formula	space group	system	functional	result	expt.
BeAlAsTe	R3m	temperature: 300	Boltzmann equation in PET-MAD, on a structure that the potential relaxed and DFT didn't	average lattice thermal conductivity at 300 K from the Boltzmann transport equation with a machine-learned potential 53.82 W/mK; lattice thermal conductivity (LTC) along the highest-LTC direction, MLFF-based BTE, 300 K 57.53 W/mK; MLIP-BTE phonon thermal conductivity at 300 K, minimised over all directions 46.38 W/mK; highest-to-lowest directional ratio of lattice thermal conductivity κl at 300 K obtained by solving the BTE with a machine learning potential (MLP) 1.24; MLIP-BTE average κ_lat at 300 K with no isotope scattering 62.38 W/mK; average phonon linewidth as a percentage of frequency at 300 K from a BTE calculation with a machine learning potential (MLP) 0.34 %	-
Sr9Cd4Bi8Te	Pbam	-	r2SCAN+rVV10	heat of formation -0.97 eV per atom	-
IrGe4	P3121	-	DFT-r2SCAN	heat of formation -0.12 eV per atom	-
K2NiH4	I4/mmm	-	DFT-HSE06	calculated band gap Eg 3.07 eV	-
RbCuTeS3	Pbca	-	r2SCAN+rVV10	shear modulus 16 GPa; Young modulus 39 GPa	-
tungsten silicide (WSi2)	Cccm	-	DFT-r2SCAN	calculated density 9.93 g/cc; ΔE vs. competing phases 41 meV atom⁻¹; cohesive energy (E_coh) 6.04 eV per atom; Fermi-level density of states 0.03 per eV per atom	WSi2 (MoSi2 type (C11b), I4/mmm): density = 9.75 g/cm³ (X-ray density)
DyCuAl3	I4mm	-	DFT-r2SCAN	incompressibility 96 GPa	-
Ru2O3F	Amm2	-	SCAN	calculated density 6.84 g/cc; Fermi-level density of states 0.33 per eV per atom	-
KZr2Ni2Bi3	P-3m1	-	DFT-r2SCAN	incompressibility 48 GPa	-
BaLaNbVO6	P-421m	double counting: fixed, kelvin: 600, wavelength: 555	r2SCAN+DMFT at 600 K with no U on the anions and a fixed double counting	Eg from paramagnetic DMFT optics 0.0 eV; T_vis of a 10 nm metal film from DMFT 83 %	-
La2Cu2O5	Pbam	-	r2SCAN+U	volume per atom 12.5 Å3/atom	volume = 12.44 Å³/atom (10 K, diffraction)
Ba5Bi6O18	C2/m	-	DFT-r2SCAN	absolute reflectance anisotropy between polarizations at 633 nm 1 points; average interband ε2 from 800 to 2500 nm 3.8; ⟨σ_abs⟩/V over the 700–1350 nm band for a small sphere in H₂O 37.3 μm² per μm³; ⟨σ_abs⟩/V over the 400–700 nm band for a small sphere in H₂O 8.7 μm² per μm³	-